[DFT-PBEsol] AlVO4 (C2/m): calculated band gap = 2.39 eV
[DFT-HSE06] ZnMoO4 (I41/a), at 12 GPa (remark: without LO-TO splitting): highest zone-center phonon = 922 cm⁻¹; vs measured: ZnMoO4 (P2/c) at ambient pressure: highest zone-centre phonon 878 cm⁻¹ (powder, FT-Raman)
[DFT-PBEsol] TiMo3Si2C6 (P3m1), +1.5% uniaxial strain along [0001], other dimensions held (remark: without LO-TO splitting): highest zone-center phonon = 739 cm⁻¹
[TASK] TaW2N3 (Cm): density of states within about 0.2 eV of the Fermi level = 0.403 states/eV per atom
[DFT-r2SCAN] Ti4WPd3 (P4/mmm): density of states within about 0.2 eV of the Fermi level = 1.111 states/eV per atom
[WC] CsIF6 (R-3m): calculated band gap = 4.00 eV
[MACE-MPA-0 (machine-learned potential)] AlLa2 (P4/mmm): volume = 30.5 Å³ per atom
[DFT-r2SCAN] Ga2Al4N3P3 (Cm): electron effective mass = 0.28 electron masses